Simulation summary

According to PBE, Ga3Ni9C (P4/mmm) has a mean atomic volume of 11.3 A^3/atom.

At the r²SCAN level, VTi2HfSi4 (Pmm2) shows a mean atomic volume of 15.2 A^3/atom.

At the MACE-MPA-0 (machine-learned potential) level, SnCuPd2 (Pmm2) shows a mean atomic volume of 15.9 A^3/atom.

According to vdW-DF-C09, Sn2Ag5Hf (Pmm2) has a mean atomic volume of 18.9 A^3/atom.

At the PBEsol level, calcite lutetium orthoborate (R-3c) ((0001)-plane biaxial strain: +2%) shows a mean atomic volume of 11.4 A^3/atom. Experimentally, unstrained LuBO3 (R-3c) has a volume of 11.31 Å³/atom (diffraction).

According to AM05, ScAlN2 (P-4m2) has a mean atomic volume of 12.3 A^3/atom.

According to GFN1-xTB (tight binding), ordered In0.75Al0.25N (Cm) ((001)-plane biaxial strain: -0.75%) has a mean atomic volume of 16.0 A^3/atom.

At the PET-OMAD-S (machine-learned potential) level, NbTaCN (P4/mmm) (uniaxial [001] strain of +1.5%) shows a mean atomic volume of 10.8 A^3/atom.

According to PBE, SnInAg9Sb (P4mm) (uniaxial [110] strain of +0.8%) has a mean atomic volume of 19.5 A^3/atom.

According to EAM (force field), Fe3Pt4Ni5 (Pmmm) (-1.2% uniaxial strain along [001]) has a mean atomic volume of 12.0 A^3/atom.

At the PBEsol level, CoMn (Pm-3m) ((111)-plane biaxial strain: -1.5%) shows a mean atomic volume of 10.9 A^3/atom.

At the r²SCAN+rVV10 level, PdZrS4 (P2/m) ((100)-plane biaxial strain: +2.4%) shows a mean atomic volume of 21.1 A^3/atom.

At the SevenNet-l3i5 (machine-learned potential) level, Zr2Hf2C3N (R-3m) ((0001)-plane biaxial strain: -2.4%) shows a mean atomic volume of 12.3 A^3/atom.

According to PET-MAD-S 1.6+D3(BJ) (machine-learned potential), Al2GaIn3N6 (P3m1) (uniaxial [1-100] strain of +1.5%) has a mean atomic volume of 13.0 A^3/atom.

According to r²SCAN, 15R-zinc monosulfide (R3m) has a mean atomic volume of 19.6 A^3/atom. As measured, it has a volume of 19.85 Å³/atom (15-layer polytype, diffraction).

At the PBE level, CdZnSSe (P3m1) shows a mean atomic volume of 24.8 A^3/atom.

At the MACE-MPA-0 (machine-learned potential) level, AlGa2YP4 (Pm) shows a mean atomic volume of 23.1 A^3/atom.

At the r²SCAN level, anatase TiO2 (I41/amd) shows a mean atomic volume of 11.5 A^3/atom. Experimentally, TiO2 (I41/amd) has a volume of 11.35 Å³/atom (298 K, diffraction).

At the PBEsol level, simple cubic elemental selenium (at a pressure of 4 GPa) shows a mean atomic volume of 20.7 A^3/atom. In the lab, Se (P21/c) at ambient pressure shows a volume of 28.47 Å³/atom (173 K, diffraction).

According to PBEsol, MgTiO3 (magnesium titanium trioxide) (C2/m) ((001)-plane biaxial strain: +1.5%) has a mean atomic volume of 10.6 A^3/atom. When unstrained MgTiO3 (R-3) is measured, the volume is 10.25 Å³/atom (diffraction).

According to PBE+U, NiMg3Ge2O8 (P-3m1) has a mean atomic volume of 11.2 A^3/atom.

At the PBEsol level, Co12Ti2P7 (P-6) shows a mean atomic volume of 10.9 A^3/atom.

At the PBEsol level, Cd3SeTe2 (P-6m2) shows a mean atomic volume of 25.8 A^3/atom.

At the PET-OMat-S (machine-learned potential) level, Al2GaSr2Ge (Pmm2) ((100)-plane biaxial strain: +0.75%) shows a mean atomic volume of 26.8 A^3/atom.